Simulation summary

1. orthorhombic Pb₂SbNbO₆ (space group Amm2): LAK calculated band gap 1.77 eV
2. tetragonal ordered Cd₀.₈Hg₀.₂Se (space group I4̄): HSE06@PBE calculated band gap 1.05 eV
3. chalcopyrite BeSiN2 (space group I-42d), +1.6% uniaxial strain along [001], other dimensions held: DFT-PBE calculated band gap 3.58 eV
4. monoclinic TaNbO₅ (space group P2₁/m): DFT-HSE06 calculated band gap 3.62 eV
5. cubic ordered Cd₀.₂₅Zn₀.₇₅O (space group P4̄3m): HSE06@PBE calculated band gap 1.94 eV [experimental value: Cd0.25Zn0.75O (alloy, P63mc): band gap 2.46 eV (film, near-band-edge luminescence)]
6. SnPtS4 (space group P3m1), +1.6% biaxial strain in the (0001) plane: GW (G₀W₀@LDA) calculated band gap 1.12 eV
7. Na4SSe (space group Amm2), on the lattice of Ag4SSe: HSE03 calculated band gap 2.47 eV
8. trigonal HfSSe (space group P3m1), (0001)-plane biaxial strain: +3%, cell clamped out of plane: PBE0 calculated band gap 2.25 eV
9. AuSi2Sb2 (space group C2/c): DFT-PBEsol calculated band gap 0.00 eV
10. monoclinic Au₇Cu₃ (space group C2): DFT-PBE calculated band gap 0.00 eV
11. monoclinic ordered Sn₀.₅Si₀.₅O₂ (space group P2): DFT-r2SCAN calculated band gap 2.83 eV
12. orthorhombic Ba₂TiRuO₆ (space group Pmm2): DFT-PBEsol calculated band gap 0.00 eV
13. CdSeMoO6, sheet, +1% biaxial strain in its plane: revTPSS calculated band gap 3.49 eV
14. PrScAgZn (space group P4mm): DFT-r2SCAN calculated band gap 0.00 eV
15. BiSbTe3 (space group C2/m): PBE+D3(BJ) calculated band gap 0.00 eV
16. rhombohedral silver bismuth sulfide (space group R3̄m), relaxed from R3̄m: DFT-PBE calculated band gap 0.43 eV [experimental value: AgBiS2 (cubic distorted rocksalt, Fm-3m): optical gap 0.9 eV (bulk)]
17. GaAlN2 (space group R-3m): rev-vdW-DF2 calculated band gap 1.97 eV
18. monoclinic ordered In₀.₇₅Ga₀.₂₅S (space group Cm): HSE06@PBE calculated band gap 1.56 eV
19. trigonal Pb₃HfZrTiO₉ (space group P3m1): PBE0 calculated band gap 4.80 eV
20. orthorhombic K₃Ca₂SbO₆ (space group Fddd): DFT (LDA) calculated band gap 2.69 eV
21. monoclinic ordered Hf₀.₅Ti₀.₅MoO₄ (space group P2/m), uniaxial strain ε = +1% along [001]: DFT-r2SCAN calculated band gap 0.00 eV
22. triclinic Hf₃Ge₃Si₆N₁₆ (space group P1): HSE06@PBE calculated band gap 4.34 eV
23. cubic cadmium selenide (space group Fm3̄m), orthorhombic Pmmn starting cell: r2SCAN+D3(BJ) calculated band gap 0.00 eV [experimental value: CdSe (wurtzite, P63mc): band gap 1.75 eV (298 K)]
24. orthorhombic SnCdO₂ (space group Cmc2₁): PBEsol0 calculated band gap 1.78 eV
25. ordered Ge₀.₅Sn₀.₅Se₂, ultrathin sheet, under an in-plane biaxial strain of +0.8%: DFT (LDA) calculated band gap 0.21 eV
26. trigonal Tl₂LiInCl₆ (space group P3̄m1), uniaxial strain ε = +2% along [0001]: HSE06@PBE calculated band gap 4.87 eV
27. rock-salt sodium bromide (space group Fm3̄m), +4.5% equibiaxial strain in (001): DFT-HSE06 calculated band gap 5.21 eV [experimental value: unstrained NaBr (Fm-3m): band gap 7.4 eV]
28. orthorhombic PtNiGeSi (space group Pmn2₁), +2.25% equibiaxial strain in (100): DFT-PBE calculated band gap 0.00 eV
29. Mn2GaAl (space group Pmmm), spins alternating (001) planes: DFT-r2SCAN calculated band gap 0.00 eV
30. monoclinic Ge₂Sb₂SeTe₄ (space group Cm): DFT-HSE06 calculated band gap 0.15 eV [experimental value: Ge2Sb2SeTe4 (alloy, R-3m): band gap 0.59 eV (film, FTIR reflectance and ellipsometry)]
31. tetragonal ordered Mo₀.₅W₀.₅Se₃ (space group P4mm): DFT-PBE calculated band gap 0.00 eV
32. trigonal PtAsF (space group P3m1), external pressure of 2 GPa: DFT (LDA) calculated band gap 0.23 eV